Computed values

## MgZn4S3Se2 (R3m, #160), uniaxial strain ε = -1.2% along [1-100]
PBE results
electron effective mass: 0.15 electron masses

## IrSn2 (Fm-3m, #225)
PBEsol results
lattice constant a: 6.349 Å
density: 11.15 g/cm³
mean distance to the nearest neighbour: 2.749 Å
lab value: a = 6.338 Å (fluorite type)

## InAlO3 (P63/mmc, #194), under biaxial strain of -1% in the (10-10) plane
LDA results
volume: 10.6 Å³ per atom

## PbZrO2Se (P4/mmm, #123), 10 GPa
PBEsol results
remark: doubtful: the cell may not be fully relaxed
theoretical smallest direct gap: 0.902 eV

## AuBi3 (P4/mmm)
PBEsol results
formation energy: 0.15 eV per atom

## WMoO6 (Imma, #74), strained +5.4% in shear between [010] and [001]
optB88-vdW results
remark: doubtful: the gap is so narrow that the bands may be crossed or inverted
theoretical smallest direct gap: 0.074 eV

## In2O2Te (I4/mmm, #139)
revTPSS results
density of states within about 0.2 eV of the Fermi level: 0.195 states/eV per atom

## CdCoS2 (R3m, #160)
PET-OMat-S (machine-learned potential) results
remark: without LO-TO splitting
highest zone-center phonon: 326 cm⁻¹

## Li5AuCl6 (C2/m, #12)
LDA results
volume: 16.8 Å³ per atom

## WSiO4 (P-421m, #113)
CHGNet 0.3.0 (machine-learned potential) results
volume: 10.1 Å³ per atom

## vanadium(III) oxychloride (VOCl) (Pmmn, #59), under biaxial strain of -2.4% in the (001) plane
r2SCAN+D3(BJ) results
longest distance from Cl to its first shell of neighbours: 2.356 Å
strain normal to the (001) plane: 2.502 %

## zirconium silicate (ZrSiO4) (Cmmm, #65), with the lattice vectors of TiSiO4
rigid-ion Morse (force field) results
remark: without LO-TO splitting
highest zone-center phonon: 1174 cm⁻¹
lab value: unstrained ZrSiO4 (zircon, tetragonal, I41/amd): highest zone-centre phonon 1008 cm⁻¹ (Raman spectroscopy)

## Zr2WSiO8 (R3m, #160), +2.25% strain along [0001], no Poisson relaxation
r²SCAN results
remark: doubtful: the average over energy may be far from the value at the Fermi level itself, and can even change the other way
density of states within about 0.4 eV of the Fermi level: 0.339 states/eV per atom

## sodium lanthanum oxide (NaLaO2) (R-3m, #166)
PBE results
remark: doubtful
electron effective mass: 0.46 electron masses

## In3Al3P5As (Pmm2, #25)
PBE results
density: 3.797 g/cm³
mean distance to the nearest neighbour: 2.450 Å
lattice constant a: 4.064 Å
lattice constant b: 12.22 Å
lattice constant c: 5.768 Å
mean distance from the In site to its 4 nearest neighbours: 2.573 Å

## rock salt barium sulfide (Fm-3m, #225)
PBE results
bulk modulus: 41 GPa
lab value: bulk modulus 55.6 GPa

## GeSi7 (R3m, #160)
LDA results
volume: 19.8 Å³ per atom

## NbSbBr (P-6m2, #187), under biaxial strain of +1% in the (0001) plane
rev-vdW-DF2 results
strain normal to the (0001) plane: -0.743 %

## In4C3N (Pm-3m, #221)
PBEsol results
formation energy: 1.13 eV per atom

## Ga2NAs (P-4m2, #115), with the lattice vectors of Ga2NP
PBEsol results
elastic constant C44: 67.15 GPa

## Co2NiAg (I4/mmm, #139)
PET-OMat-S (machine-learned potential) results
elastic constant C44: 75.60 GPa
Poisson's ratio (Hill average): 0.355

## W3TaSe6Te2 (P-6m2)
optB88-vdW results
volume: 23.1 Å³ per atom

## IrMnCoSi (F-43m, #216)
r²SCAN results
magnetic moment: 1.25 μB per atom

## ruthenium (Ru) (Fm-3m, #225)
PBEsol results
elastic constant C44: 273.9 GPa
Poisson's ratio (Hill average): 0.252
longitudinal speed of sound in a polycrystal: 7.028 km/s
transverse speed of sound in a polycrystal: 4.045 km/s
elastic Debye temperature: 564.7 K
lab value: Ru (P63/mmc): Poisson's ratio 0.245 (single crystal, Hill average of measured single-crystal constants), longitudinal speed of sound 6530 m/s, transverse speed of sound 3668 m/s (polycrystal, 293 K), Debye temperature 555 K (compiled low-temperature limit)

## HfZrTi2O8 (C222, #21), +3% strain along [010], no Poisson relaxation
r²SCAN results
remark: doubtful
hole mass (harmonic mean over directions): 3.266 m_e

## Mg5S2Se2Te (Imm2, #44)
PBEsol results
density: 3.030 g/cm³
mean distance to the nearest neighbour: 2.516 Å
lattice constant a: 4.186 Å
lattice constant b: 21.16 Å
lattice constant c: 5.832 Å
mean distance from the Mg site to its 4 nearest neighbours: 2.566 Å

## LaLuAl2O6 (R32)
r²SCAN results
remark: doubtful
hole mass (harmonic mean over directions): 0.982 m_e

## zinc blende gallium nitride (F-43m, #216), under biaxial strain of +2.4% in the (001) plane
PBEsol results
lowest optical phonon at the zone centre (negative if imaginary): 506.9 cm⁻¹
mean electronic relative permittivity: 6.107
lab value: unstrained GaN (zinc blende, F-43m): electronic permittivity 5.35 (single crystal, 300 K)

## Sc5InAlN7 (Cm), -1.6% biaxial strain in the (001) plane
PBEsol results
electron effective mass: 0.42 electron masses

## NaMgSb (P4/nmm, #129)
WC results
theoretical band gap: 1.06 eV

## MnSnNP (P3m1, #156), +1% strain along [1-100], no Poisson relaxation
PBEsol results
mean distance to the nearest neighbour: 2.039 Å
shortest distance from P to its first shell of neighbours: 2.198 Å
longest distance from P to its first shell of neighbours: 2.200 Å

## lithium (Li) (Im-3m, #229)
rev-vdW-DF2 results
elastic constant C44: 11.58 GPa
Poisson's ratio (Hill average): 0.330
lab value: C44 9.6 GPa (single crystal), Poisson's ratio 0.35 (298 K, Hill average of elastic constants measured by nanoindentation)